Simulation summary

HSE06 predicts that ZrCu5P (space group P4/mmm) (remark: without LO-TO splitting) has a highest Γ-point phonon frequency of 256 1/cm.
PBEsol gives NH4At (space group P-43m) a total (electronic + ionic) dielectric constant of 8.
LDA gives TaW2Si6 (space group C222) a density of states within about 0.2 eV of the Fermi energy of 0.250 states/eV per atom.
PBEsol gives Cd3S2Se (space group C2/c) (remark: without LO-TO splitting) a highest Γ-point phonon frequency of 256 1/cm.
HSE06 predicts that Pt5In (space group P-62m) (+0.8% biaxial strain in the (0001) plane) (remark: without LO-TO splitting) has a highest Γ-point phonon frequency of 177 1/cm.
HSE06 predicts that GaAl2BP4 (space group P3m1) has a calculated electronic band gap of 1.5 eV.
r2SCAN gives BaS3 (space group P-421m) (+0.5% biaxial strain in the (001) plane) a strain energy of 0.243 meV atom⁻¹ and a mean in-plane normal stress in the tension-positive convention of 0.413 GPa.
r2SCAN gives Y2Rh3Ge (space group R-3m) a calculated electronic band gap of 0.0 eV.
PET-MAD-S 1.6 (machine-learned potential) gives HfZrCSe (space group P63mc) a lowest ω_opt(Γ) (< 0 if imaginary) of 74.70 1/cm.
r2SCAN gives Zn4SSe3 (space group P3m1) (at 4.5 GPa) (remark: without LO-TO splitting) a highest Γ-point phonon frequency of 340 1/cm.
r2SCAN+rVV10 predicts that GeBi2Te4 (space group R-3m) (-1% uniaxial strain along [0001]) has a calculated electronic band gap of 0.7 eV. As measured, unstrained GeBi2Te4 (R-3m) has a band gap of 0.18 eV.
WC gives CsKScBiS4 (space group P2/m) (remark: doubtful) an average electron effective mass of 0.80 mₑ.
SOGGA gives Y3Zr (space group Pm-3m) (remark: without LO-TO splitting) a highest Γ-point phonon frequency of 153 1/cm.
WC predicts that CsCl-type LiPd (space group Pm-3m) has a cell volume per atom of 13 Å³ per atom. When it is measured, the volume is 13.31 Å³/atom (diffraction).
PBEsol gives HfGeO4 (hafnium germanate) (space group I41/a) (+1.2% biaxial strain in the (001) plane) a strain energy of 4.379 meV atom⁻¹ and a mean in-plane normal stress in the tension-positive convention of 5.603 GPa.
MACE-MPA-0 (machine-learned potential) predicts that PtAu2Zn (space group P4/mmm) has a c44 of 56.43 GPa, a Hill-averaged Poisson ratio of 0.380, a polycrystalline longitudinal sound velocity of 3.541 km s⁻¹, a transverse wave speed cT in a polycrystalline solid of 1.558 km s⁻¹ and a Debye temperature from elastic wave velocities of 206.1 K.